Computed values

Q: What does r2SCAN meta-GGA give for Pb substituting for Ga (5-fold site) in EuCuGa₃ in I4mm (1 out of 15) (remark: not the ground state)?
A: The density of electronic states g(E) within roughly 0.4 eV on either side of the Fermi level is 1.246 states/eV per atom, the spin polarisation in the vicinity of the Fermi level is 74.06 %, the net spin magnetisation per cell is 34.46 μB and the highest spin moment of any atom is 6.812 μB.

Task: estimate the GGA-PBEsol result for a neutral Ga vacancy (site 4 of 8) in Ga4PAs3 in P3m1 (48-atom cell).
Answer: calculated largest eigenvalue gap in the neighborhood of the Fermi level 0.408 eV and calculated HOMO-LUMO gap 0.000 eV
As measured, Ga4PAs3 (alloy, F-43m) has a band gap of 1.72 eV (film, photoluminescence).

Q: What does GW (G0W0@r²SCAN) give for a sheet of Sc2O2ClBr in Pmm2 (1 layer)?
A: The calculated band gap is 7.13 eV.

Task: estimate the HSE06 hybrid DFT result for MnRe₅Cd₂Ge₄ in Cmmm (remark: not the ground state; doubtful: the cell and its end members may not have kept one structure).
Answer: enthalpy of mixing ΔH_mix from the P6/mmm end members Mn₃CdGe₂ and Re₃CdGe₂ -45.71 meV/atom

Q: What does GGA-PBEsol give for a (001)-oriented Pd₆Au₅Ag surface in P2/m (t_film = 6.9 Å)?
A: The work function φ is 5.49 eV.

Q: What does LAK give for Cs3Bi2 in C2/c?
A: The density of electronic states g(E) within roughly 0.4 eV on either side of the Fermi level is 0.883 states/eV per atom.

Task: estimate the r2SCAN meta-GGA result for a neutral Y vacancy (site 2 of 3) in Y2Se3 in C2/m (30-atom cell).
Answer: mean outward displacement of first-shell atoms from the defect site 0.104 Å and largest displacement magnitude among host-lattice atoms 0.142 Å

Task: estimate the HSE06 hybrid DFT result for a (110)-oriented Fe₂Al surface in I4₁/amd (t_film = 3.8 Å).
Answer: calculated band gap 0.00 eV

Q: What does vdW-DF3-opt1 give for a neutral In-on-Ga antisite (site 1 of 3) in In₂Ga₃P₄As in Cm (30 atoms/cell)?
A: The calculated largest eigenvalue gap in the neighborhood of the Fermi level is 0.255 eV and the calculated HOMO-LUMO gap is 0.255 eV.

Task: estimate the HSE06 hybrid DFT result for TiCo in Pnma.
Answer: density of electronic states g(E) within roughly 0.2 eV on either side of the Fermi level 0.620 states/eV per atom

Q: What does r2SCAN meta-GGA give for a neutral Ti vacancy in TiRh7 in Fm-3m (32-atom cell)?
A: The mean outward displacement of first-shell atoms from the defect site is -0.013 Å and the largest displacement magnitude among host-lattice atoms is 0.013 Å.

Q: What does PET-OMAD-S+D3(BJ) (machine-learned potential) give for CaCdI₄ in C2/m (remark: without LO-TO splitting)?
A: The highest phonon wavenumber at q = 0 (without LO–TO splitting) is 214 cm^-1.